DFT results

| Compound | Space group | Case | Method | Remark | Result | measured |
|---|---|---|---|---|---|---|
| chalcopyrite AgFeSe2 | I-42d | - | revPBE+D3 | - | lattice constant a 5.860 Å; lattice constant c 10.507 Å | - |
| monoclinic KInSe$_{2}$ | C2/c | - | PBE+D3 | it relaxed far from the starting structure | lattice constant a 11.420 Å; lattice constant b 11.440 Å; lattice constant c 15.359 Å; cell angle β 96.91 degrees | - |
| CsCl-type rhodium aluminide | - | - | LAK | - | volume 13.5 Å³/atom | - |
| Cr2N | P-31m | - | r2SCAN | - | spin moment of Cr 2.00 μB | - |
| layered monoclinic germanium disulfide | - | structure relaxed with r2SCAN+rVV10 | HISS | - | calculated band gap 3.99 eV | GeS2 (amorphous, glass): optical gap 3.2 eV (approximate) |
| monoclinic KEuPSe$_{4}$ | P2$_{1}$/m | structure relaxed with r2SCAN+rVV10 | PBE0 | - | calculated band gap 2.28 eV | optical gap 1.88 eV (at an unstated temperature) |
| ZrSi2 | Cmcm | - | PBE+D3 | - | elastic constant C33 300 GPa; elastic constant C44 119 GPa; elastic constant C66 121 GPa | - |
| 2H-molybdenum diselenide | P6$_{3}$/mmc | - | HSE06+D3 | - | energy of formation -0.76 eV/atom | formation enthalpy -234.2 kJ/mol, or -0.8091 eV/atom (powder, 298.15 K, fluorine-combustion calorimetry) |